1. Mn2FeSn (Ama2), (1 0 0)-oriented surface, d_slab = 4.2 Å: LDA calculated band gap 0.0 eV
2. ScInGa2O6 (R3): PBE0 calculated band gap 5.2 eV
3. ZrTiO4 (Pmma), (100) surface, 7.8 Å film: RPBE calculated band gap 2.4 eV [expt.: bulk ZrTiO4 (alloy, Pbcn): band gap 3.65 eV (diffuse reflectance at room temperature)]
4. ZrPtSi (Pnma), (0 0 1)-oriented surface, d_slab = 15.1 Å: LDA calculated band gap 0.0 eV
5. Ca2Mg2OF6 (Pmmn): LDA calculated band gap 4.5 eV
6. ordered Ta0.25Nb0.75N (P-6m2): r²SCAN calculated band gap 0.0 eV
7. As3P (Cm): PBE+D3(BJ) calculated band gap 0.0 eV
8. platinum disulfide (P-3m1), nanosheet, number of layers: 1: HSE calculated band gap 2.7 eV [expt.: PtS2 (1T layered, P-3m1): band gap 1.03 eV (few layers, film, 3.8 nm, 77 K, STS)]
9. Mg3Cd3TeS5 (P31m): HSE06@PBE calculated band gap 2.5 eV
10. TlAg3Se2 (C2/m): GGA-PBEsol calculated band gap 0.3 eV
11. HgGeBrCl5, sheet: HSE06@PBE calculated band gap 3.4 eV
12. zinc-blende AlP (F-43m), (110) surface, 5.8 Å film: HSE calculated band gap 1.0 eV [expt.: bulk AlP (zincblende, F-43m): band gap 2.45 eV (298 K, indirect)]
13. ordered Hf0.5Zr0.5S2 (C2/m): rev-vdW-DF2 calculated band gap 0.8 eV
14. KMg2Zn2AsO3 (Amm2): HSE calculated band gap 1.4 eV
15. LiC (Immm), (1 0 0)-oriented surface, d_slab = 9.1 Å: r²SCAN calculated band gap 3.7 eV
16. hexagonal nickel antimonide, (11-20)-oriented surface, d_slab = 7.8 Å: LDA calculated band gap 0.0 eV